## CrMn<sub>2</sub>AsO<sub>7</sub> (Cm)
PBE+U results
highest spin moment of any atom: 4.390 μ_B

## cubic SrTiO3 (Pm-3m), at 2 GPa
DFT (LDA) results
remark: doubtful
directionally averaged hole effective mass (harmonic mean): 1.116 mₑ

## In<sub>3</sub>PAs<sub>2</sub> (C222)
MACE-MPA-0 (machine-learned potential) results
shear modulus (VRH average): 23.30 GPa
VRH-averaged elastic modulus E: 61.69 GPa
largest normal-mode wavenumber at the simulation cell's Brillouin-zone center: 301.4 cm^-1
energy relative to the C2221 ordering: 2.857 meV per atom
ν<sub>H</sub>: 0.324
empirically estimated Vickers hardness: 3.518 GPa

## Sr2HfSnO6 (I4/m), -3% uniaxial strain along [110], other dimensions held
vdW-DF results
remark: doubtful
directionally averaged hole effective mass (harmonic mean): 2.124 mₑ

## cubic perovskite calcium zirconate, pressure: 1.5 GPa
DFT-PBEsol results
atomic volume: 14 Å³ per atom
observed: CaZrO3 (Pm-3m) at ambient pressure: volume = 12.99 Å³/atom (diffraction)

## IrRh (Pmmm), -0.5% strain applied along the [001] axis
optB88-vdW results
calculated E<sub>gap</sub>: 0.0 eV

## In<sub>8</sub>Te<sub>4</sub>Se<sub>3</sub>S (P3m1)
r2SCAN+D3(BJ) results
atomic volume: 32 Å³ per atom

## rocksalt rubidium fluoride
GW (G₀W₀@PBE) results
calculated E<sub>gap</sub>: 8.8 eV
observed: band gap = 10.3 eV (NaCl structure)

## BaMn<sub>3</sub>Ni<sub>6</sub>P<sub>5</sub> (P6<sub>3</sub>/mmc)
DFT-PBE results
total magnetic moment per atom: 0.0 μB/atom

## InGa<sub>5</sub>Te<sub>5</sub>Se, ultrathin sheet, +1.5% in-plane biaxial strain
DFT-PBE results
elastic strain energy: 2.578 meV per atom
mean in-plane stress (σ<sub>xx</sub> + σ<sub>yy</sub>)/2 (negative in compression): 0.726 N/m

## Ti<sub>5</sub>TaAl<sub>2</sub>C<sub>4</sub> (P3m1), -1.2% equibiaxial strain in (0001)
DFT-r2SCAN results
atomic volume: 13 Å³ per atom

## WTiSi<sub>2</sub> (Pmc2<sub>1</sub>)
LAK results
N(E) within ~0.2 eV of E<sub>F</sub>: 0.644 states/eV per atom